First-principles data

Pd₂EuSi₂ (I4/mmm) by LAK (remark: in its own antiferromagnetic order) => net moment 0.00 μB/atom
RbY(TeO3)2 (Pnma) by r2SCAN+D4 => calculated band gap 3.42 eV
HgCl (I4/mmm) by LDA (remark: without LO-TO splitting) => top optical phonon 269 cm-1; vs experiment: highest zone-centre phonon 279 cm⁻¹ (Raman and infrared spectroscopy)
Magnéli phase V5O9 (P-1) by rVV10 => lattice constant a 5.527 Å, lattice constant b 7.067 Å, lattice constant c 8.442 Å, cell angle α 69.35 degrees, cell angle β 75.18 degrees, cell angle γ 70.95 degrees; vs experiment: a = 5.467, b = 7.007 Å (X-ray diffraction, on the paper's own axes)
Er (P6₃/mmc) by MS2 => elastic constant C33 95.4 GPa, elastic constant C44 31.2 GPa, elastic constant C66 31.9 GPa; vs experiment: C33 84.7 GPa (295 K, measured values compiled by Hearmon), C44 27.4 GPa (hexagonal, single crystal, 298 K)
alpha-KNO3 (Pnma) by PBE0 => lattice constant a 6.565 Å, lattice constant b 5.443 Å, lattice constant c 9.215 Å; vs experiment: a = 6.431 Å (on the paper's own axes)
half-Heusler TiCoSb (F-43m) by vdW-DF-cx => lattice constant a 5.829 Å; vs experiment: a = 5.872 Å (MgAgAs type (half-Heusler))
ZnSb2O6 (P42/mnm) by r2SCAN => volume 11.3 Å³/atom; vs experiment: volume 11.19 Å³/atom (diffraction)
rhombohedral Sb₂Te₃ by BLYP (remark: it relaxed far from the starting structure; without LO-TO splitting) => top optical phonon 154 cm-1; vs experiment: highest zone-centre phonon 165 cm⁻¹ (rhombohedral, Raman spectroscopy)
chalcopyrite ZnGeAs₂ by PBE => bulk modulus 59 GPa
rutile-type MnF₂ by revTPSS => elastic constant C33 155 GPa, elastic constant C44 24.7 GPa, elastic constant C66 65.2 GPa; vs experiment: C33 165.3 GPa (295 K, average of earlier room-temperature measurements), C44 30 GPa (rutile, single crystal, ultrasonic light diffraction), C66 72.08 GPa (rutile, single crystal, 300 K, ultrasonic velocity)
α-AlTi₃C₂ by PBE+D3 => isotropic shear modulus 139 GPa, isotropic Young's modulus 328 GPa, isotropic Poisson's ratio 0.181, elastic constant C11 378 GPa, elastic constant C12 80.7 GPa, elastic constant C13 76.8 GPa; vs experiment: shear modulus 124 GPa, Young's modulus 288 GPa (ceramic), Poisson's ratio 0.2
chalcopyrite ZnSiP₂ (I4̄2d) by vdW-DF3-opt2 => lattice constant a 5.386 Å, lattice constant c 10.492 Å; vs experiment: a = 5.4, c = 10.441 Å (chalcopyrite, 298 K)
W by LDA => longitudinal speed of sound 5.28 km/s, transverse speed of sound 2.85 km/s, Debye temperature 380 K; vs experiment: longitudinal speed of sound 5220 m/s (298 K, annealed), transverse speed of sound 2.909 km/s (cubic, 0 K), Debye temperature 405 K (calorimetric, from specific heat at very low temperatures)
CrNaSi₂O₆ (C2/c) by r2SCAN+U => lattice constant a 9.593 Å, lattice constant b 8.714 Å, lattice constant c 5.280 Å, cell angle β 107.68 degrees; vs experiment: a = 9.567, b = 8.695, c = 5.263 Å (10 K, neutron powder diffraction, on the paper's own axes)
stephanite (Ag₅SbS₄) by HSE06+D3 => calculated band gap 1.51 eV; vs experiment: band gap 1.6 eV (stephanite)
CsMnBr3 (P63/mmc) by PBE+D3 => bulk modulus 15 GPa
LiN₃ (C2/m) by r2SCAN+rVV10 => isotropic shear modulus 20.1 GPa, isotropic Young's modulus 52.2 GPa, isotropic Poisson's ratio 0.299, elastic constant C11 80.7 GPa, elastic constant C12 22.6 GPa, elastic constant C13 18.8 GPa
TiCo₂Si (Fm3̄m) by HSEsol => lattice constant a 5.677 Å; vs experiment: a = 5.77 Å
KEuGeS4 (P21) by r2SCAN0 => volume 26.0 Å³/atom; vs experiment: volume 25.33 Å³/atom (167 K, diffraction)
FeSO4 (Pnma) by r2SCAN => energy of formation -1.44 eV/atom; vs experiment: FeSO4 (phase not stated): formation enthalpy -928.4 kJ/mol (298 K)
CaSnO3 (Pnma) by optB86b-vdW => lattice constant a 5.714 Å, lattice constant b 7.920 Å, lattice constant c 5.526 Å; vs experiment: a = 3.92 Å (perovskite, on the paper's own axes)
KZn4(BO3)3 (P2/c), on the r2SCAN structure by CAM-B3LYP => calculated least direct gap 7.98 eV
LuCoC2 (Amm2) by HSE06 => lattice constant a 3.418 Å, lattice constant b 4.417 Å, lattice constant c 5.975 Å; vs experiment: a = 3.421, b = 4.488, c = 5.989 Å (295 K, powder X-ray diffraction, on the paper's own axes)